Calculated properties

S1 Se1 Sn2 Te2 (space group #8); DFT-LDA; theoretical band gap 0.00 eV
trigonal Cs3Sb2Br9 (space group P-3m1), -1% uniaxial strain along [1-100]; GGA-PBE; mean transverse strain 0.274 %
SnZnS2 (space group R3m), on the lattice of SnZnSe2; rev-vdW-DF2; mean distance to the nearest neighbour 2.522 Å; mean distance from the S site to its 3 nearest neighbours 2.525 Å
Bi1 S2 Sb1 (space group #156); PBE+D3(BJ); volume 25.7 Å³/atom
Mg1 S2 Sn1 (space group #129), under an applied pressure of 4 GPa; r2SCAN+rVV10; lattice constant a 4.829 Å; lattice constant c 7.594 Å; density 3.885 g/cm³; mean distance to the nearest neighbour 2.559 Å; shortest distance from Mg to its first shell of neighbours 2.442 Å; longest distance from Mg to its first shell of neighbours 2.442 Å
wurtzite InP, +1% axial strain in the [0001] direction; PBE+D3(BJ) (remark: doubtful); mean electronic relative permittivity 11.74; vs experimental value: unstrained InP (F-43m): electronic permittivity = 9.52 (300 K)
Co1 Li2 Mn3 O8 (space group #166); GGA-PBE; largest spin moment on one atom 2.249 μB
ordered In<sub>0.5</sub>Ga<sub>0.5</sub>P (space group #156); GGA-PBE; elastic Debye temperature 340.9 K
Ba2 O6 Sb1 Sc1 (space group #123); GGA-PBEsol; volume 13.8 Å³/atom
Ag1 La1 O3 (space group #185); r2SCAN+rVV10; volume 15.2 Å³/atom
S1 Se1 Zr1 (space group #156), same cell size and shape as SnSSe; PBE+D3(BJ); shear modulus (Hill average) 23.62 GPa; Young's modulus (Hill average) 56.46 GPa; elastic constant C11 111.1 GPa; elastic constant C12 19.51 GPa; elastic constant C13 6.27 GPa
Ba2ZrTiO6 (space group Amm2); WC; theoretical band gap 2.76 eV; vs experimental value: Ba2ZrTiO6 (alloy, Pm-3m): band gap = 3.3 eV (diffuse reflectance)